{"formula": "VTi3Si4", "sg": "Pmmm, no. 47", "case": "Si_V (q = 0), 32-atom cell, from the pure elements", "xc": "PBEsol", "formation energy [eV]": 0.7}
{"formula": "SnSi3(11-20) surface", "sg": "R3m, no. 160", "case": "12.2 Å film, hydrogen-capped", "xc": "r2SCAN", "electron affinity [eV]": 3.6}
{"formula": "Pt2GeSi", "sg": "Pmn2_1, no. 31", "case": "Ga_Ge, 1 in 8", "xc": "PBE", "remark": "doubtful: it includes the strain energy of another functional's geometry", "substitution energy [eV]": -0.7}
{"formula": "titanium(IV) oxide-II(001) surface", "sg": "Pbcn, no. 60", "case": "9.8 Å film", "xc": "revPBE", "ionization potential [eV]": 6.8, "observed": "TiO2 (P42/mnm): ionisation energy = 7.57 eV (single crystal, (001) face, UPS work function plus XPS valence-band edge)"}
{"formula": "diniobium pentoxide(010) surface", "sg": "Pmmn, no. 59", "case": "6.4 Å film", "xc": "PBE", "remark": "doubtful: it includes the strain energy of another functional's geometry", "surface energy [J/m²]": 0.5}
{"formula": "MgZnBiSbN4", "sg": "I-4m2, no. 119", "xc": "MACE-MPA-0 (machine-learned potential)", "shear modulus (Hill average) [GPa]": 51.60, "Young's modulus (Hill average) [GPa]": 137.9, "elastic constant C11 [GPa]": 205.2, "elastic constant C12 [GPa]": 148.4, "elastic constant C13 [GPa]": 105.8, "elastic constant C33 [GPa]": 161.3}
{"formula": "MgO", "sg": "Fm-3m", "xc": "PBE", "calculated widest gap near the Fermi level [eV]": 4.483, "calculated gap between filled and empty levels [eV]": 4.483, "observed": "band gap = 7.6 eV"}
{"formula": "Si2GeSn", "sg": "P3m1", "case": "(11-20) surface, 10.3 Å film, hydrogen-capped", "xc": "HSEsol", "ionization potential [eV]": 4.9}
{"formula": "CdCo2Sb2P6O24", "sg": "R-3, no. 148", "xc": "PBE+U", "net magnetic moment [μB per atom]": 0.2}
{"formula": "LaIrP", "sg": "I41md", "case": "(110) surface, 8.7 Å film", "xc": "PBEsol", "work function [eV]": 3.5}
{"formula": "sodium magnesium trifluoride(001) surface", "sg": "Pnma, no. 62", "case": "10.7 Å film", "xc": "r2SCAN", "ionization potential [eV]": 8.4}
{"formula": "ZrSnS4", "sg": "P2/m, no. 10", "xc": "PBE+D3(BJ)", "formation energy [eV per atom]": -1.1}
{"formula": "dimagnesium stannide", "sg": "P-62m, no. 189", "case": "V_Mg (q = 0) (next to 6 Mg and 6 Sn), 36-atom cell, Sn-rich", "xc": "LDA", "formation energy [eV]": 0.3}
{"formula": "PbSn2SSe2", "sg": "P3m1", "xc": "r2SCAN", "lattice constant a [Å]": 4.229, "lattice constant c [Å]": 10.60}
{"formula": "ZnAlGaSe4", "sg": "I-4, no. 82", "case": "In_Ga, 1 in 5", "xc": "PBE", "remark": "doubtful: it includes the strain energy of another functional's geometry", "substitution energy [eV]": 0.2}
{"formula": "ferroelectric lithium metaniobate(11-20) surface", "sg": "R3c, no. 161", "case": "10.4 Å film", "xc": "LDA", "ionization potential [eV]": 6.9}
{"formula": "SrPbZrRuO6", "sg": "I-4, no. 82", "xc": "PBEsol", "density of states within about 0.4 eV of the Fermi level [states/eV per atom]": 0.307, "spin polarisation near the Fermi level [%]": -57.61, "largest spin moment on one atom [μB]": 1.371, "energy of mixing from Sr2ZrRuO6 and Pb2ZrRuO6 in the I4/m structure [meV/atom]": -1.620}
{"formula": "Cs2Mg2Br3I3", "sg": "P-6m2, no. 187", "case": "Ag_Mg, 1 in 6", "xc": "LDA", "net spin moment of the cell [μB]": 0.999, "largest spin moment on one atom [μB]": 0.180}
{"formula": "HgZn3S4", "sg": "P3m1", "case": "(11-20) surface, 9.6 Å film", "xc": "PBE+D3(BJ)", "remark": "doubtful: it includes the strain energy of another functional's geometry", "surface energy [J/m²]": 0.5}
{"formula": "Ge5SiAsP5", "case": "atomically thin sheet", "xc": "PBE", "remark": "doubtful", "electron affinity [eV]": 4.2}
{"formula": "TaRuO4(100) surface", "sg": "Cmmm, no. 65", "case": "9.6 Å film", "xc": "LDA", "mean distance to the nearest neighbour [Å]": 1.932, "distance between the film's outermost nuclei [Å]": 8.790, "shortest distance between two atoms [Å]": 1.829}
{"formula": "RuTi", "case": "(110) slab, about 9 Å thick, with Ta for the outermost Ti", "xc": "PBE", "mean distance to the nearest neighbour [Å]": 2.618, "height between the outermost atoms [Å]": 6.752, "distance from a replaced site to the nearest atom of the rest of the film [Å]": 2.676}
{"formula": "rhombohedral BiFeO3", "sg": "R3c", "case": "Mn substituting for Fe, 1 in 6", "xc": "PBEsol", "net spin moment of the cell [μB]": 0.997, "largest spin moment on one atom [μB]": 3.638}
{"formula": "HfTaSi(010) surface", "sg": "Ima2, no. 46", "case": "6.3 Å film", "xc": "PBE", "work function [eV]": 3.5}
{"formula": "CoSb3", "sg": "Im-3", "case": "neutral Co vacancy, 32-atom cell, Sb-rich", "xc": "SCAN", "remark": "doubtful: it includes the strain energy of another functional's geometry", "formation energy [eV]": 1.4}
{"formula": "Lu2AlGaO6", "sg": "R3, no. 146", "xc": "PBE+D3(BJ)", "mean electron effective mass [electron masses]": 0.37}
{"formula": "Sc2InGaO6(10-10) surface", "sg": "P-3m1, no. 164", "case": "8.7 Å film", "xc": "rSCAN", "ionization potential [eV]": 6.2}
{"formula": "GaAlN2", "sg": "P3m1", "case": "neutral Ga-on-N antisite (next to 3 Al and 1 Ga), 36-atom cell", "xc": "PBE+D4", "net spin moment of the cell [μB]": 2, "largest spin moment on one atom [μB]": 1.446}
{"formula": "Ga3AsSb2", "sg": "P3m1, no. 156", "case": "Sb_i (q = 0), 24-atom cell, from the pure elements", "xc": "MACE-MPA-0 (machine-learned potential)", "formation energy [eV]": 2.6}
{"formula": "CaZn2P2", "sg": "C2/m, no. 12", "case": "under +1.5% of biaxial strain in the (11-20) plane", "xc": "PBEsol", "lattice constant a [Å]": 7.009, "lattice constant b [Å]": 3.959, "lattice constant c [Å]": 6.833}
{"formula": "trigonal tellurium(0001) surface", "case": "7.9 Å film", "xc": "PBEsol+D3", "work function [eV]": 4.7, "observed": "Te (P3121): work function = 4.7 eV (contact potential)"}
{"formula": "calcite-type indium(III) borate", "sg": "R-3c, no. 167", "case": "V_In (q = 0), 40-atom cell", "xc": "LDA", "calculated widest gap near the Fermi level [eV]": 2.893, "calculated gap between filled and empty levels [eV]": 0.000, "observed": "undoped InBO3 (calcite type, R-3c): band gap = 5.3 eV (powder)"}